Simulation summary

[DFT (PBEsol)] Si3Ge (space group P-4m2, tetragonal): density = 3.156 g/cm³, mean distance to the nearest neighbour = 2.368 Å, mean distance from Ge to its 4 nearest neighbours = 2.392 Å, mean distance from Si to its 4 nearest neighbours = 2.370 Å
[DFT (PBE)] tetragonal rutile VO2(100) surface, 4.6 Å thick layer: surface energy = 0.58 J/m²
[PBEsol+D3(BJ)] Ga5BP6 (space group P3m1, trigonal): computed widest gap near the Fermi level = 0.406 eV, computed gap between filled and empty levels = 0.406 eV
[DFT-LDA] Al5PAs4(100) surface (space group I-4m2, tetragonal), 6.0 Å thick layer: electron affinity = 5.19 eV
[DFT (PBE)] Pb2ZrTiO6 (space group P4mm, tetragonal), neutral O monovacancy (next to 1 Zr), 30 atoms per supercell: largest shift of a host atom = 0.589 Å
[DFT (PBEsol)] InGaN2 (space group P3m1, trigonal), neutral In monovacancy, supercell size: 36 atoms, reference: pure elements: formation energy = 6.18 eV
[PBE+D3(BJ)] SnPtS2Se2 (space group C2/m), sheet, 2 layers: cleavage energy = 0.47 J/m²
[DFT (PBEsol)] InGaS3 (space group R3c, rhombohedral): volume = 19.9 Å³ per atom
[DFT (r2SCAN)] Bi2O2Te (space group I4/mmm, tetragonal): density of states within about 0.4 eV of the Fermi level = 0.033 states/eV per atom
[PET-OMat-S+D3(BJ) (machine-learned potential)] Li4PH (space group I41/a, tetragonal): volume = 13.2 Å³ per atom
[hybrid DFT (HSE06)] SnGeSi2O8 (space group P1, triclinic): computed band gap = 4.73 eV
[MACE-MPA-0 (machine-learned potential)] Ba2LaNbO6 (space group C2/m, monoclinic): volume = 16.7 Å³ per atom [experiment: volume 16.10 Å³/atom (diffraction)]